{"formula": "InGaBi₂", "sg": "#25", "case": "constrained to the InGaSb₂ lattice", "xc": "HSE06 hybrid DFT", "density of states within about 0.2 eV of the Fermi level [states/eV per atom]": 0.310, "mean Fermi velocity [10⁵ m/s]": 13.89}
{"formula": "Mg₆TeS₄Se", "sg": "#8", "xc": "DFT (PBEsol)", "lowest optical phonon at the zone centre (negative if imaginary) [cm⁻¹]": 62.37, "mean electronic relative permittivity": 4.596, "long-wavelength refractive index (mean over directions)": 2.144}
{"formula": "Ba₂Ag₆SnPb", "sg": "#38", "xc": "DFT (PBEsol)", "density of states within about 0.4 eV of the Fermi level [states/eV per atom]": 0.452, "shear modulus (Hill average) [GPa]": 12.51, "Young's modulus (Hill average) [GPa]": 34.82, "highest zone-centre vibration of the computed cell [cm⁻¹]": 178.8, "Poisson's ratio (Hill average)": 0.392, "longitudinal speed of sound in a polycrystal [km/s]": 2.935}
{"formula": "silver aluminium diselenide", "sg": "#166", "lab value": "AgAlSe2 (chalcopyrite, I-42d): band gap 2.55 eV", "xc": "r2SCAN meta-GGA", "computed band gap [eV]": 1.3}
{"formula": "In₂AlN₃", "sg": "#156", "case": "(0001) in-plane biaxial strain of -2%", "xc": "r2SCAN meta-GGA", "lattice constant a [Å]": 3.313, "lattice constant c [Å]": 8.480, "density [g/cm³]": 6.151, "mean distance to the nearest neighbour [Å]": 2.002, "shortest distance from N to its first shell of neighbours [Å]": 1.852, "longest distance from N to its first shell of neighbours [Å]": 2.181}
{"formula": "Al₆AsP₃Sb₂", "sg": "#1", "xc": "r2SCAN meta-GGA", "lowest optical phonon at the zone centre (negative if imaginary) [cm⁻¹]": 74.42}
{"formula": "Hf₂TiAl", "sg": "#225", "xc": "r2SCAN meta-GGA", "density of states within about 0.2 eV of the Fermi level [states/eV per atom]": 0.792, "mean Fermi velocity [10⁵ m/s]": 3.235, "spin polarisation near the Fermi level [%]": -42.10, "largest spin moment on one atom [μB]": 1.701}
{"formula": "Pd₄Au₃Al", "sg": "#139", "xc": "PBEsol+DMFT", "largest lasting moment of a d shell in the paramagnet [μB]": 0.019, "largest instantaneous moment of a d shell [μB]": 0.656, "mass enhancement of the quasiparticles": 1.020}
{"formula": "RbCd₄P₂As", "sg": "#166", "case": "(0001) in-plane biaxial strain of +0.5%", "xc": "BEEF-vdW", "remark": "without LO-TO splitting", "highest zone-center phonon frequency [cm⁻¹]": 253}
{"formula": "HfTiZr₂N", "sg": "#47", "xc": "HSE06 hybrid DFT", "volume [Å³ per atom]": 17}
{"formula": "Ni₃CuAl₄", "sg": "#123", "xc": "r2SCAN meta-GGA", "remark": "without LO-TO splitting", "highest zone-center phonon frequency [cm⁻¹]": 374}
{"formula": "Al₂Sn₂Se₃S", "sg": "#42", "case": "uniaxial [010] strain of -1.5%", "xc": "r2SCAN meta-GGA", "lattice constant a [Å]": 6.214, "lattice constant b [Å]": 11.00, "lattice constant c [Å]": 11.99, "density [g/cm³]": 4.539, "mean distance to the nearest neighbour [Å]": 2.501, "shortest distance from Se to its first shell of neighbours [Å]": 2.406}
{"formula": "ZnMoO4", "sg": "I41/a", "lab value": "ZnMoO4 (P2/c): optical gap 3.17 eV (at an unstated temperature, by optical absorption, on a powder of microcrystals)", "xc": "LAK", "computed smallest direct gap [eV]": 2.395}
{"formula": "Na2Tl3Br5", "sg": "C2/m", "xc": "r2SCAN meta-GGA", "formation energy [eV per atom]": -1.4}
{"formula": "AgCu₂", "sg": "#140", "xc": "DFT-LDA", "volume [Å³ per atom]": 14}
{"formula": "half-Heusler NbIrGe", "sg": "F-43m", "xc": "PBE0+SOC", "computed smallest direct gap [eV]": 2.544, "shear modulus (Hill average) [GPa]": 92.60, "Young's modulus (Hill average) [GPa]": 243.0, "elastic constant C11 [GPa]": 310.3, "elastic constant C12 [GPa]": 168.0, "elastic constant C44 [GPa]": 110.5}